Calculated properties

Compound & Space group & Case & lab value & Method & Remark & Calculated VBM–CBM gap [eV] \\
\hline
ZrAs (zirconium monoarsenide) & R3m & - & ZrAs (P63/mmc): band gap = 0 eV (metallic, no gap) & LDA & - & 0.0 \\
ScZnGaSi & Pmmm & on the lattice of ScZnGaAl & - & LDA & - & 0.0 \\
PbZrO$_{3}$ (lead zirconate) & R-3c & - & - & DD-r2SCANH & - & 4.4 \\
AsGa$_{4}$In$_{3}$P$_{6}$ & R3m & -3% isotropic strain within the (0001) plane & - & HSE & - & 1.6 \\
LuNi2Si2 & I4/mmm & +2% uniaxial strain along [100] & - & GGA-PBEsol & - & 0.0 \\
CsRbLi2I4 & Imm2 & +2% biaxial strain in the (100) plane & - & GGA-PBEsol & - & 3.7 \\
AlNSc$_{3}$ & Pm-3m & - & - & HISS+SOC & - & 0.0 \\
SiC (silicon carbide) & P-6m2 & at 4 GPa & SiC (6H, P63mc) at ambient pressure: band gap = 2.86 eV (298 K, indirect) & LDA & doubtful: the k-points may have missed a band edge, or a crossing of bands & 0.9 \\
MnSiO3 & Pmma & on the lattice of CuSiO3 & - & PBEsol+DMFT & - & 3.6 \\
C$_{5}$Nb$_{2}$Si$_{2}$Ti & P3m1 & - & - & r2SCAN+D3(BJ)-ATM & - & 0.0 \\
NbMo2Se2Te4 & P3m1 & -3% biaxial strain in the (0001) plane & - & optB88-vdW & - & 0.0 \\
TlSiP & R3m & - & - & WC & - & 0.0 \\
Pb$_{2}$STe & I-42d & - & - & AM05 & - & 0.6 \\
Al$_{2}$GaInSb$_{4}$ & P3m1 & - & - & WC+SOC & - & 0.0 \\
AuIn$_{4}$Pd$_{2}$ & C2/m & shear strain of +4.5% between the [010] and [001] directions & - & LDA & - & 0.0 \\
As$_{2}$Ga$_{2}$In$_{3}$P$_{3}$ & Imm2 & biaxially strained by +2% in the (001) plane, cell otherwise fixed & - & HISS & - & 1.4 \\
KRb3AuICl2 & Pm & - & - & CAM-B3LYP & - & 6.2 \\
ZrTi2Pt3Si3 & P3m1 & - & - & PBEsol0 & - & 2.4 \\
Cd2Zn3S4Se & I-4m2 & - & - & HSE & - & 2.3 \\
CdO$_{6}$Pt$_{3}$ & Cmmm & - & - & GGA-PBEsol & - & 0.2 \\
As$_{3}$Ga$_{2}$In$_{2}$P & P3m1 & - & - & HSE & - & 0.5 \\
pyrophanite (MnO$_{3}$Ti) & R-3 & - & - & HSE & not the ground state & 3.5 \\
Si$_{3}$Sn & P-6m2 & with the lattice vectors of GeSi$_{3}$ & - & HSE & - & 0.0 \\
AgAuS$_{4}$Y$_{2}$ & Pm & - & - & GW (G₀W₀@HSE06) & - & 2.6 \\